Computed values

Task: estimate the DFT (r2SCAN) result for YZrN2 in R-3m.
Answer: volume 13.1 Å³ per atom

Q: What does DFT (LDA) give for InAl3Se4 in P63mc (at 1.5 GPa)?
A: The volume is 23.8 Å³ per atom.

Task: estimate the PET-OMat-S (machine-learned potential) result for Li2InGaSeTe3 in P1 (at 6 GPa).
Answer: volume 22.6 Å³ per atom

Q: What does DFT (r2SCAN) give for Ta2AlGaB2 in Pm?
A: The volume is 12.4 Å³ per atom.

Q: What does DFT (r2SCAN) give for Nb3CuAu2Zn6 in Cmmm?
A: The volume is 15.3 Å³ per atom.

Task: estimate the DFT (r2SCAN) result for CaRuCoSi2 in I-4m2.
Answer: volume 15.9 Å³ per atom

Q: What does PET-MAD-S 1.6 (machine-learned potential) give for TlCu3O2 in P2 (at 10 GPa)?
A: The volume is 13.3 Å³ per atom.

Q: What does optB88-vdW give for wurtzite zinc telluride (+1.5% biaxial strain in the (10-10) plane)?
A: The volume is 30.6 Å³ per atom.
When unstrained ZnTe (P63mc) is measured, the volume is 27.59 Å³/atom (diffraction).

Q: What does r2SCAN+rVV10 give for Sc4Nb4Sn3Ge in I4mm?
A: The volume is 20.8 Å³ per atom.

Task: estimate the DFT (LDA) result for CsRbHfCl2I4 in Cm.
Answer: volume 34.3 Å³ per atom

Q: What does HSEsol give for HfZrGa in P4/nmm?
A: The volume is 20.0 Å³ per atom.

Q: What does DFT-PBEsol give for scheelite lutetium orthoniobate?
A: The volume is 11.7 Å³ per atom.